Computed values

Within rSCAN, a sheet of ZrSnS4 (P2/m) (2 layers) is found to have an E_vac − E_CBM of 6.43 eV.
Within revPBE+D3(BJ), a neutral barium vacancy in cubic BaSnO3 (40-atom cell, from the pure elements) is found to have a defect formation enthalpy ΔHf of 9.83 eV.
Cd2Ag2AsPO8 (Amm2) was studied in GGA-PBEsol, where its cell volume per atom equals 12.9 Å³/atom.
Within GGA-PBEsol, trigonal ordered Mg0.5Zn0.5Se (P3m1) is found to have a single-crystal elastic constant C13 of 37.14 GPa, a single-crystal elastic constant C33 of 96.30 GPa and a single-crystal elastic constant C44 of 15.45 GPa.
Within GGA-PBE, the (001) surface of LiAlO2 (P41212) (6.3 Å film) is found to have an E_vac − E_CBM of 2.47 eV.
tetragonal IrPtO4 (P-42_1m) was studied in SevenNet-0 (machine-learned potential) (remark: without LO-TO splitting), where its highest optical phonon frequency at Γ equals 681 1/cm.
Within SevenNet-l3i5 (machine-learned potential), CoCu (P-3m1) is found to have a K0 of 201 GPa.
A freestanding sheet of monoclinic ordered SnS0.5Se0.5 (P2_1/m) (1 layer) was studied in rev-vdW-DF2, where its mean distance to the closest neighbouring atom equals 2.680 Å, its separation of the outermost nuclei along the surface normal equals 8.461 Å, its a equals 4.136 Å and its b equals 4.378 Å.
A bismuth-for-sulfur substitution (site 4 of 4) in monoclinic ordered SnS1.25Te0.25Se0.5 (Cm) (1 in 10) was studied in r²SCAN, where its near-Fermi-level density of states (DOS, window half-width ≈ 0.4 eV) equals 0.191 states/eV per atom.
Within LDA, a silver-for-nickel substitution in cubic YNi2 (Fd-3m) (1 in 16) is found to have a near-Fermi-level density of states (DOS, window half-width ≈ 0.4 eV) of 0.696 states/eV per atom.
A neutral selenium vacancy in rhombohedral ordered MnS0.5Se0.5 (R-3m) (28-atom cell, from the pure elements) was studied in MACE-MPA-0 (machine-learned potential), where its defect formation enthalpy ΔHf equals 2.54 eV.
In4AlGa3S2Se6 (P3m1) was studied in PET-OMat-S+D3(BJ) (machine-learned potential), where its formation energy from the elements equals -0.54 eV/atom.
trigonal Hg3Zn3Se5Te (P3m1) was studied in GGA-PBEsol, where its VRH shear modulus G equals 17.17 GPa, its isotropic Young's modulus in the Voigt–Reuss–Hill (VRH) scheme equals 46.51 GPa, its single-crystal elastic constant C11 equals 72.56 GPa, its single-crystal elastic constant C12 equals 41.37 GPa and its single-crystal elastic constant C13 equals 38.36 GPa.
the orthorhombic ZrTiN (010) surface (Cmmm) (11.5 Å film) was studied in PET-OMAD-S (machine-learned potential), where its E_surf equals 2.35 J m-2.
In the lab, LaAuGe (P63mc) shows a volume of 23.45 Å³/atom (diffraction). Within MACE-MPA-0 (machine-learned potential), hexagonal LaAuGe (P6_3mc) is found to have a cell volume per atom of 24.4 Å³/atom.
Within GGA-PBEsol, the (010) surface of Ti2SiGe (P21/m) (3.6 Å film) is found to have a theoretical E_gap of 0.00 eV.
Within RPBE+D3, cubic ordered HgSe0.75S0.25 (P-43m) is found to have an E_mix (ref. HgS and HgSe, both F-43m) of 3.164 meV/atom.
Within GGA-PBE, the trigonal Ga2AlSb3 (11-20) surface (P3m1) (4.4 Å film) is found to have an E_vac − E_CBM of 3.83 eV.
Within HSE06@PBE, a freestanding sheet of monoclinic BiSbTe3 (P2_1/m) (1 layer) is found to have a theoretical minimum direct band gap of 1.399 eV.
Within r²SCAN, tetragonal AgTeSe2 (I4/mmm) (remark: doubtful: it includes the strain energy of another functional's geometry) is found to have a formation energy from the elements of 0.00 eV/atom.
Within PBE0@PBE, the (010) surface of In3Al2GaN6 (Cm) (5.0 Å film) is found to have an E_vac − E_CBM of 4.02 eV.
the orthorhombic FeBiI (100) surface (Pmn2_1) (5.6 Å film) was studied in GGA-PBE, where its net magnetic moment μ equals 0.71 μ_B/atom.
Within GGA-PBEsol, a neutral boron interstitial defect in trigonal NbVC (P3m1) (27-atom cell, from the pure elements) is found to have a defect formation enthalpy ΔHf of -0.92 eV.
ScBi2FeO6 (R3) was studied in GGA-PBEsol (remark: not the ground state), where its maximum local spin moment equals 3.682 μ_B.